Calculated properties

Experimentally, GeO2 (P42/mnm) has a static permittivity of 14.5 (single crystal, in the basal plane, infrared reflectance). r2SCAN+D3(BJ) predicts that tetragonal germanium oxide has a static k value of 13. PBEsol predicts that BaSrCdB2O6 (Cm) has a static k value of 13. r2SCAN gives thorium nitride chloride (ThNCl) (R3̄m) a static k value of 12. PBEsol gives ordered Ga₀.₂Al₀.₈Sb (I4̄) (remark: doubtful) a static k value of 14. PBEsol gives SrSiF (R-3m) (remark: doubtful) a static k value of 14. r2SCAN+D3(BJ)-ATM gives ordered RbLiZn₀.₅Cd₀.₅Se₂ (C222) (on the lattice of Rb2Li2MgZnSe4) a static k value of 9. r2SCAN predicts that ordered CsCd₀.₅Mg₀.₅IBr₂ (I4/mmm) has a static k value of 15. PBEsol+D3(BJ) predicts that ordered Cd₀.₂₅Mg₀.₇₅Se (Pmm2) has a static k value of 8.